DFT-HSE06 run on PbHfO3 [R3m] finished: calculated band gap = 4.16 eV; vs measured: PbHfO3 (perovskite, Pbam): band gap = 3.4 eV (optical measurement)
BEEF-vdW run on CdPt2In [Pmm2] finished: calculated band gap = 0.00 eV
LAK run on Sr2CaPbTe4 [P2/m], +1.5% uniaxial strain along [001], other dimensions held finished: calculated band gap = 2.59 eV
evGW0@r2SCAN run on Cu2SiS2Te [Imm2] finished: calculated band gap = 1.17 eV
DFT-PBEsol run on Li2Cu [P4/mmm] finished: calculated band gap = 0.00 eV
DFT-HSE06 run on ordered Pt3Si0.5Ge1.5 [C2/m], +1.6% uniaxial strain along [100] finished: calculated band gap = 0.00 eV
DFT (LDA) run on Ti3ZnGa3Ge2 [P-62m] finished: calculated band gap = 0.00 eV
SCAN run on HfSi2GeO8 [Cmm2] finished: calculated band gap = 3.34 eV
DFT-r2SCAN run on CaMgGe [Pnma] finished: calculated band gap = 0.20 eV
DFT-PBEsol run on ordered Mg0.5Zn0.5O [P3m1] finished: calculated band gap = 1.69 eV; vs measured: Mg0.5Zn0.5O (alloy): band gap = 4.5 eV (film)
DFT-r2SCAN run on MgSO4 [I-4], +0.5% uniaxial strain along [001] finished: calculated band gap = 6.40 eV
HISS+SOC run on ordered Si0.5Ge0.25Sn0.25 [P3m1], -3% biaxial strain in the (10-10) plane finished: calculated band gap = 0.00 eV
GW (G₀W₀@r2SCAN) run on Rb2SF4Cl2 [I4/mmm], on the lattice of Cs2SF4Cl2 finished: calculated band gap = 4.90 eV
HSE06+D3(BJ) run on CuSnS3 [R-3], -2.25% uniaxial strain along [0001], other dimensions held finished: calculated band gap = 0.00 eV
DFT-HSE06 run on BeCd3Te4 [R3m] finished: calculated band gap = 1.85 eV
DFT-HSE06 run on CuAgZnSiSTe3 [P1], +1.6% biaxial strain in the (001) plane, other dimensions held finished: calculated band gap = 1.05 eV
DFT-HSE06 run on ordered PbS0.5Se0.5 [C2/m], -1% biaxial strain in the (001) plane finished: calculated band gap = 0.67 eV; vs measured: unstrained PbS0.5Se0.5 (alloy, Fm-3m): band gap = 0.33 eV (300 K)
r2SCAN+rVV10 run on V6AlZn [Amm2] finished: calculated band gap = 0.00 eV
SOGGA11 run on Nb5Hf [C2/m], -1% uniaxial strain along [100] finished: calculated band gap = 0.00 eV
DD-RSH-CAM+SOC run on MgGa2SnO6 [P-3m1] finished: calculated band gap = 3.48 eV
HISS run on Cs2PtCl2Br2 [Pmm2], -3% biaxial strain in the (001) plane, other dimensions held finished: calculated band gap = 4.08 eV
DFT-r2SCAN run on hcp Cd, at 6 GPa finished: calculated band gap = 0.00 eV; vs measured: Cd (P63/mmc) at ambient pressure: band gap = 0 eV (a metal, no gap)
DFT (LDA) run on In5Ge [P2/m] finished: calculated band gap = 0.00 eV
LMBJ run on InAl3P3As [Amm2], at 2 GPa finished: calculated band gap = 1.47 eV